Pt₃SnS₄Se₄ (Cm), free-standing 2D crystal, 1 layer
functional: rVV10
remark: doubtful
ionization energy: 5.91 eV

Ta3C2 (R-3c)
functional: PET-OMat-S (machine-learned potential)
lowest q = 0 optical phonon frequency ν_opt (minus sign if imaginary): 117.2 cm⁻¹

SnHf₃Se₈ (P2/m), free-standing 2D crystal, 2 layers
functional: r²SCAN+rVV10
ionization energy: 6.04 eV

CaCuO2 (Cmmm)
functional: r2SCAN
D(E) averaged from about 0.2 eV below to about 0.2 eV above EF: 0.216 states/eV per atom

Fe₅B₂Si (I4/mcm), Mg-on-Si substitution, 1 in 4
functional: r²SCAN+rVV10
D(E) averaged from about 0.4 eV below to about 0.4 eV above EF: 0.503 states/eV per atom
spin polarization around the Fermi energy: -36.26 %
net magnetic moment of the simulation cell (spin only): 45.33 Bohr magnetons
max. atomic spin moment ms: 2.615 Bohr magnetons

CuCoZrSi₂ (F222)
functional: r2SCAN
D(E) averaged from about 0.4 eV below to about 0.4 eV above EF: 0.640 states/eV per atom

In₂Cs₂As₂O (C2/m), (010)-oriented surface, 8.7 Å film
functional: HSE06
calculated lowest direct band-gap energy E_dir: 1.531 eV

ordered Ga₀.₂Al₀.₈As (I-4m2)
functional: HSE06
calculated lowest direct band-gap energy E_dir: 2.126 eV

Ag₄Y₃Ca (P4/mmm), neutral Y vacancy defect (site 3 of 3), 32-atom cell, from the pure elements
functional: PBEsol
formation energy: 2.41 eV

Au₆NiMg (P4/mmm), neutral antisite Au on the Ni sublattice, 32-atom cell
functional: PBEsol
D(E) averaged from about 0.4 eV below to about 0.4 eV above EF: 0.426 states/eV per atom

AuMg₂BaSi (I4mm), (100)-oriented surface, 9.1 Å film
functional: HSEsol
D(E) averaged from about 0.2 eV below to about 0.2 eV above EF: 0.377 states/eV per atom

ZrCo₂Si₂ (I4/mmm), Cu-on-Si substitution, 1 in 10
functional: HSE12s
D(E) averaged from about 0.4 eV below to about 0.4 eV above EF: 0.294 states/eV per atom

SnKH (Ama2), (100)-oriented surface, 9.3 Å film
functional: sX-LDA
calculated band gap Eg: 0.36 eV

Nb₂HfCN₂ (I4mm), (110)-oriented surface, 11.1 Å film
functional: PBEsol
remark: doubtful
workfunction: 3.07 eV

W2Mo3Se10, P substituting for Se (site 2 of 5) in a sheet, 1 in 20
functional: HSE06
unit-cell parameter a: 3.287 angstrom
lattice parameter b: 28.50 angstrom
thickness between the outermost atoms: 3.347 angstrom
average distance from the dopant site to its 3 nearest neighbors: 2.364 angstrom
ΔA_atom/A_atom: 0.271 %

AlCu₆ (R-3m), (10-11)-oriented surface, 11.2 Å film
functional: EAM (force field)
surface energy per unit area: 1.54 J/m2

VZr₂Hf₂N₅ (R-3m), B-on-N substitution (next to 3 Hf and 3 Zr), 1 in 20
functional: PBEsol
net magnetic moment of the simulation cell (spin only): 0.082 Bohr magnetons
max. atomic spin moment ms: 1.060 Bohr magnetons

ZnPd₄Sc₅ (P4/mmm)
functional: r2SCAN
D(E) averaged from about 0.2 eV below to about 0.2 eV above EF: 0.645 states/eV per atom

Ta3TeI7 (P63mc)
functional: r²SCAN+D3(BJ)
unit-cell parameter a: 7.624 angstrom
cell length c: 14.05 angstrom
calculated density: 7.317 g/cc
avg. NN distance rNN: 2.806 angstrom
mean spacing of neighbouring layers: 7.027 angstrom

VBiMnO₅ (P-1), W-on-vanadium substitution, 1 in 4
functional: DSH
calculated width of the largest electronic gap close to EF: 3.998 eV
calculated E_LUMO − E_HOMO: 3.998 eV
net magnetic moment of the simulation cell (spin only): 1 Bohr magnetons
max. atomic spin moment ms: 4.668 Bohr magnetons
measured: undoped VBiMnO5 (P-1): band gap 1.8 eV (powder, diffuse reflectance)

GeSi₃C (R3m)
functional: HSEsol
D(E) averaged from about 0.4 eV below to about 0.4 eV above EF: 0.059 states/eV per atom

Al₃Rh₂Nb, (110) thin film, about 8 Å thick (on the ordered crystal's own axes), with Ti for the outermost Al
functional: r2SCAN
D(E) averaged from about 0.2 eV below to about 0.2 eV above EF: 0.631 states/eV per atom

LaIn3Bi2 (C2/c), (001) surface, 9.2 Å film
functional: PET-OMat-S (machine-learned potential)
surface energy per unit area: 0.26 J/m2

HfCoF₆ (R-3)
functional: PBEsol+DMFT
highest long-lived on-site d-electron moment in the paramagnetic (PM) phase: 2.924 Bohr magnetons
max. instantaneous d moment: 2.937 Bohr magnetons

WSSe (Pm)
functional: PET-OMAD-S+D3(BJ) (machine-learned potential)
average volume per atom: 17.7 Å^3/atom

ErAu4 (I4/m)
functional: PBEsol
formation energy per atom: -0.56 eV per atom

AlGa₂InAs₄ (C2)
functional: r²SCAN+rVV10
directionally averaged hole effective mass (harmonic mean): 0.155 m_0
excess enthalpy over a mechanical mixture of I-42m In₃AlAs₄ and I-42m Ga₃AlAs₄: 7.526 meV/atom

Sn₃Cu₂AuNi₆ (I4/mmm), neutral antisite Sn on the Cu sublattice, 24-atom cell
functional: HSE06
D(E) averaged from about 0.4 eV below to about 0.4 eV above EF: 0.335 states/eV per atom

ZrYAs (I4/mmm), (100)-oriented surface, 8.1 Å film
functional: MGGAC
workfunction: 3.60 eV

WTaTi (P3m1), (11-20)-oriented surface, 4.5 Å film
functional: r2SCAN
D(E) averaged from about 0.2 eV below to about 0.2 eV above EF: 1.510 states/eV per atom

Sn₂Pt₇Ba₃ (C2/m), neutral C interstitial defect, 36-atom cell, from the pure elements
functional: HSE06
remark: doubtful: it includes the strain energy of another functional's geometry
formation energy: 1.77 eV

CdIn7Se8 (Cm), far pair
functional: rVV10
pair interaction energy E_int (negative values indicate attraction): 0.050 eV